First-principles data

When monoclinic Ba₃SrAg₄Se₆ (Cm) is calculated with DFT (r2SCAN), the theoretical bandgap is 1.5 eV. We ran B3LYP+SOC on tetragonal Ag₂CdSiSe₄ (I4̄2m) (uniaxially strained by +1% along [001]) and found that its theoretical bandgap is 1.4 eV. We ran hybrid DFT (HSE06) on orthorhombic AgGaSeTe (I2₁2₁2₁) and found that its theoretical bandgap is 1.3 eV. We ran hybrid DFT (HSE06) on tetragonal digallium tritelluride (Ga₂Te₃) (I4₁md) and found that its theoretical bandgap is 1.7 eV. In the lab, Ga2Te3 (sphalerite type, F-43m) shows a band gap of 1.1 eV. We ran hybrid DFT (HSE06) on tetragonal NbRhNi (I4mm) and found that its theoretical bandgap is 0.0 eV. We ran hybrid DFT (HSE06) on trigonal CaLi₂As₂ (P3̄m1) and found that its theoretical bandgap is 0.0 eV. We ran hybrid DFT (HSE06) on orthorhombic dicobalt nitride (Co₂N) (Pnnm) (+2.4% equibiaxial strain in (001)) and found that its theoretical bandgap is 0.0 eV. We ran DFT (r2SCAN) on hexagonal YNi₂Al₃ (P6/mmm) (keeping the YPd₂Al₃ lattice) and found that its theoretical bandgap is 0.0 eV. We ran hybrid DFT (HSE06) on tetragonal HfTe₄ (P4/mcc) and found that its theoretical bandgap is 0.0 eV. We ran hybrid DFT (HSE06) on orthorhombic MoW₃Ir₂Cu₂ (C222) and found that its theoretical bandgap is 0.0 eV. When rhombohedral tin(IV) sulfide (SnS₂) (R3̄m) (-1.6% equibiaxial strain in (0001)) is calculated with r2SCAN+D3(BJ), the theoretical bandgap is 1.8 eV. In the lab, unstrained SnS2 (P-3m1) shows a band gap of 2.17 eV. We ran r2SCAN+rVV10 on orthorhombic YBi₃O₄Se₂ (Amm2) (-0.5% equibiaxial strain in (001)) and found that its theoretical bandgap is 1.9 eV. When monoclinic Sr₂SnPbSi (Pm) (+1.2% equibiaxial strain in (010)) is calculated with hybrid DFT (HSE06), the theoretical bandgap is 0.0 eV. When BaCaMo2O8 (I-4) is calculated with GW (G₀W₀@HSE06), the theoretical bandgap is 6.2 eV. We ran HSE06+D3 on SiH3Br (Cmc21) (at 2 GPa) and found that its theoretical bandgap is 5.8 eV. When orthorhombic Ca₃GeO (Imma) is calculated with rev-vdW-DF2 (remark: doubtful: the gap is so narrow that the bands may be crossed or inverted), the theoretical bandgap is 0.1 eV. Experimentally, it has an optical gap of 0.8 eV (from a Tauc plot for a direct gap, at room temperature, by diffuse reflectance, on a pressed powder).